DFT results

Q: What does PBEsol give for Fe3PtNi4 (#166) (biaxially strained by +2.25% in the (0001) plane)?
A: The cell parameter a is 5.158 angstrom, the lattice parameter c is 12.27 angstrom, the calculated density is 10.53 g/cm3, the avg. NN distance r_NN is 2.529 angstrom, the shortest Fe–neighbor distance in the first coordination shell is 2.529 angstrom and the d_max from Fe to its first coordination shell is 2.579 angstrom.

Task: estimate the PBEsol result for anti-Ruddlesden-Popper Ca4Sb2O (I4/mmm) (-3% biaxial strain in the (001) plane).
Answer: minimum optical phonon frequency ω_min at the Γ point (imaginary modes negative) -53.41 cm^-1

Task: estimate the PBEsol result for B2 TiPt (Pm-3m) (at 9 GPa).
Answer: DOS within ~0.2 eV of E_F 1.334 states/eV per atom and average Fermi velocity 4.156 10⁵ m/s

Q: What does SevenNet-0 (machine-learned potential) give for 21R-SiC (R3m)?
A: The V/N is 10 Å^3/atom.
In the lab, SiC (P3m1) shows a volume of 10.34 Å³/atom (diffraction).

Q: What does r2SCAN give for MnCoNi2 (Pmmm) (+1.5% uniaxial strain along [010])?
A: The DOS within ~0.2 eV of E_F is 0.552 states/eV per atom, the average Fermi velocity is 4.157 10⁵ m/s, the spin polarisation in the vicinity of the Fermi level is -46.23 % and the largest single-site spin moment (m_max) is 3.616 μ_B.

Q: What does SevenNet-l3i5 (machine-learned potential) give for spinel ZnGa2O4 (Fd-3m)?
A: The bulk modulus is 169 GPa.
Measurements on it find a bulk modulus of 233 GPa (spinel).

Q: What does PBE give for Sn3As4 (#176)?
A: The E_f is 0.1 eV atom⁻¹.

Q: What does PET-OMat-S (machine-learned potential) give for InGa2BSb4 (#156)?
A: The minimum optical phonon frequency ω_min at the Γ point (imaginary modes negative) is 14.71 cm^-1.

Q: What does MACE-MPA-0 (machine-learned potential) give for SnGe3Si2N8 (#6) (remark: without LO-TO splitting)?
A: The ω_max(Γ) is 924 cm^-1.

Task: estimate the LAK result for Hf2Ge3O10 (#12) (remark: doubtful: it includes the strain energy of another functional's geometry).
Answer: E_f -2.3 eV atom⁻¹

Task: estimate the r2SCAN result for Ta2MoN3 (P-6m2).
Answer: DOS within ~0.2 eV of E_F 0.379 states/eV per atom

Task: estimate the PBE result for CuSnF6 (#148) (-2% [0001] uniaxial strain).
Answer: net magnetization 0.1 μB/atom

Q: What does PBEsol give for K4SnO4 (#215) (remark: doubtful)?
A: The hole effective mass m_h* harmonically averaged over directions is 8.422 m_0.

Q: What does HSE06@PBE give for BaAl2HfO6 (#121)?
A: The calculated minimum direct band gap is 5.155 eV.

Task: estimate the LDA result for HfZrTaN3 (#156).
Answer: E_f -1.9 eV atom⁻¹

Task: estimate the PBE+D3(BJ) result for HfPtS2Se2 (P2/m).
Answer: calculated VBM–CBM gap 0.5 eV

Task: estimate the PBE result for ordered Mg0.5Zn0.5O (#160) (at a pressure of 3 GPa).
Answer: cell parameter a 3.246 angstrom, lattice parameter c 15.78 angstrom, calculated density 4.211 g/cm3, avg. NN distance r_NN 1.975 angstrom, shortest Zn–neighbor distance in the first coordination shell 1.987 angstrom and d_max from Zn to its first coordination shell 1.997 angstrom

Q: What does LDA give for TiNiGe2Si2 (#5) (at a pressure of 20 GPa)?
A: The V/N is 12 Å^3/atom.

Task: estimate the PBE0 result for ZB InAs.
Answer: calculated VBM–CBM gap 0.8 eV
As measured, InAs (F-43m) has a band gap of 0.36 eV (sphalerite, at Γ).

Q: What does MACE-MPA-0 (machine-learned potential) give for WTiV2Si4 (#25) (biaxially strained by -1.5% in the (100) plane)?
A: The strain energy is 2.717 meV/atom and the mean in-plane stress σ_∥ (positive = tensile) is -0.694 GPa.

Task: estimate the PBEsol result for ordered In0.5Al1.5O3 (#8).
Answer: cell parameter a 11.05 angstrom, b-axis length 2.970 angstrom, lattice parameter c 6.338 angstrom, calculated density 4.836 g/cm3, avg. NN distance r_NN 1.870 angstrom and β (conventional cell) 105.6 degrees

Task: estimate the r2SCAN result for Cu2InGaO4 (#12) (remark: without LO-TO splitting).
Answer: ω_max(Γ) 697 cm^-1

Q: What does r2SCAN give for Ge2Bi2STe4 (#8)?
A: The hole effective mass m_h* harmonically averaged over directions is 0.336 m_0.

Task: estimate the PBE result for m-HfO2 (sheared by +5.4% between the [100] and [010] axes).
Answer: electron effective mass m* 1.53 m_0